Calculated properties

- CuYP (P-62m, hexagonal): vdW-DF-cx calculated band gap 0.00 eV
- Cs2MoOBr5 (I4mm), +3% biaxial strain in the (001) plane: N12-SX calculated band gap 2.35 eV
- Al2Ga2AsP2Sb (Cmm2, orthorhombic): DFT-HSE06 calculated band gap 1.15 eV
- GaInP2 (P3m1, trigonal): M06-SX calculated band gap 1.53 eV [expt.: GaInP2 (alloy, F-43m): band gap = 1.9 eV (295 K)]